body-centered cubic Ba by r2SCAN → V/N 65.0 Å³ per atom [expt.: volume = 62.50 Å³/atom (5 K, diffraction)]